DFT results

Calculations on substitutional Pb on the Sb site (Pb_Sb) in nisbite (nickel diantimonide) (1 in 16) with PBE yield a length of lattice vector a of 5.229 angstrom, a lattice constant b of 6.418 angstrom, a c lattice constant of 3.887 angstrom, an average bond length at the dopant site (4 nearest neighbors) of 2.779 angstrom and a lattice volume change on a per-atom basis of 0.675 %. Calculations on a free-standing 2D crystal of ordered InSe0.5S0.5 (space group #156) (2 layers) with GLLB-SC yield an electron effective mass m* of 0.22 mₑ. With PBEsol, we obtain for hexagonal close-packed titanium (0001) (13.9 Å film) a work function of 3.91 eV. As measured, it has a work function of 4.6 eV ((0001) face). Calculations on neutral interstitial Bi (Bi_i) in Ag3BiIn2O6 (space group #12) (36-atom cell, from the pure elements) with PBEsol yield a formation enthalpy of 2.16 eV.